Q: What does r2SCAN meta-GGA give for fcc Pd ((111) in-plane biaxial strain of +0.75%)?
A: The lattice constant a is 3.923 Å, the density is 11.71 g/cm³, the mean distance to the nearest neighbour is 2.760 Å, the shortest distance from Pd to its first shell of neighbours is 2.760 Å, the longest distance from Pd to its first shell of neighbours is 2.788 Å and the strain normal to the (111) plane is -0.794 %.
Measurements on unstrained Pd (Fm-3m) find a density of 12 g/cm³ (near STP). Measurements on unstrained Pd (cubic, Fm-3m) find a = 3.89 Å.

Task: estimate the HSE06 hybrid DFT result for Hg₂MgSTe₂ [I4̄m2] ((110) in-plane biaxial strain of +0.5%).
Answer: lattice constant a 4.478 Å, lattice constant c 18.92 Å, density 6.239 g/cm³, mean distance to the nearest neighbour 2.703 Å, shortest distance from S to its first shell of neighbours 2.627 Å and longest distance from S to its first shell of neighbours 2.627 Å

Task: estimate the r2SCAN meta-GGA result for Ti₆CoPt [I4/mmm] ((001) in-plane biaxial strain of +2%).
Answer: lattice constant a 4.419 Å, lattice constant c 12.98 Å, density 7.091 g/cm³, mean distance to the nearest neighbour 2.708 Å, shortest distance from Co to its first shell of neighbours 2.677 Å and longest distance from Co to its first shell of neighbours 2.677 Å

Task: estimate the r2SCAN meta-GGA result for CuCo₂Al₃ [I4/mmm].
Answer: lattice constant a 4.017 Å, lattice constant c 17.52 Å, density 6.166 g/cm³, mean distance to the nearest neighbour 2.452 Å, shortest distance from Al to its first shell of neighbours 2.430 Å and longest distance from Al to its first shell of neighbours 2.969 Å

Q: What does r2SCAN+D3(BJ) give for AgSe₂O₅ [C2/c] ((001) in-plane biaxial strain of -1.5%)?
A: The lattice constant a is 12.13 Å, the lattice constant b is 5.494 Å, the lattice constant c is 7.517 Å, the density is 4.883 g/cm³, the mean distance to the nearest neighbour is 1.752 Å and the shortest distance from Se to its first shell of neighbours is 1.675 Å.

Task: estimate the r2SCAN meta-GGA result for monoclinic ZrO2 [P21/c].
Answer: lattice constant a 5.156 Å, lattice constant b 5.229 Å, lattice constant c 5.332 Å, density 5.770 g/cm³, mean distance to the nearest neighbour 2.089 Å and β of the conventional cell 99.38 °
In the lab, ZrO2 (P21/c) shows a = 5.147, b = 5.205, c = 5.319 Å (powder XRD, on the paper's own axes) and a density of 5.89 g/cm³ (baddeleyite).

Task: estimate the r2SCAN meta-GGA result for hexagonal Pd₂Si ((112̄0) in-plane biaxial strain of -1%).
Answer: lattice constant a 6.446 Å, lattice constant c 3.466 Å, density 9.505 g/cm³, mean distance to the nearest neighbour 2.458 Å, shortest distance from Pd to its first shell of neighbours 2.405 Å and longest distance from Pd to its first shell of neighbours 2.849 Å
Experiment gives unstrained Pd2Si (Fe2P type, P-62m) a = 6.496, c = 3.433 Å and a density of 9.589 g/cm³ (X-ray density).

Task: estimate the HSE06+D3 result for C₆H₈O₅ [P2/c] (under 4 GPa).
Answer: lattice constant a 12.94 Å, lattice constant b 3.303 Å, lattice constant c 16.37 Å, density 1.948 g/cm³, mean distance to the nearest neighbour 1.089 Å and shortest distance from C to its first shell of neighbours 1.077 Å
As measured, C6H8O5 (P2/c) has a = 13.487 Å (single crystal, 203 K, single-crystal X-ray diffraction, on the paper's own axes).

Q: What does r2SCAN meta-GGA give for Hf₄MnRh₃ [P4/mmm] (+0.8% strain applied along the [110] axis)?
A: The lattice constant a is 3.263 Å, the lattice constant c is 12.64 Å, the density is 13.29 g/cm³, the mean distance to the nearest neighbour is 2.761 Å, the shortest distance from Hf to its first shell of neighbours is 2.742 Å and the longest distance from Hf to its first shell of neighbours is 3.263 Å.

Q: What does DFT (PBEsol) give for YScAl₄N₆ [Pm] (-1.2% strain applied along the [001] axis)?
A: The lattice constant a is 5.273 Å, the lattice constant b is 3.052 Å, the lattice constant c is 7.355 Å, the density is 4.572 g/cm³, the mean distance to the nearest neighbour is 2.084 Å and the shortest distance from Al to its first shell of neighbours is 1.992 Å.

Q: What does r2SCAN meta-GGA give for RuIrNi₃Al₅ [P4mm] ((001) in-plane biaxial strain of +2%)?
A: The lattice constant a is 3.001 Å, the lattice constant c is 14.02 Å, the density is 7.951 g/cm³, the mean distance to the nearest neighbour is 2.522 Å, the shortest distance from Ni to its first shell of neighbours is 2.494 Å and the longest distance from Ni to its first shell of neighbours is 3.001 Å.

Task: estimate the r2SCAN meta-GGA result for Pb2AlNbO6 [Fm-3m].
Answer: lattice constant a 7.846 Å, density 8.669 g/cm³ and mean distance to the nearest neighbour 2.104 Å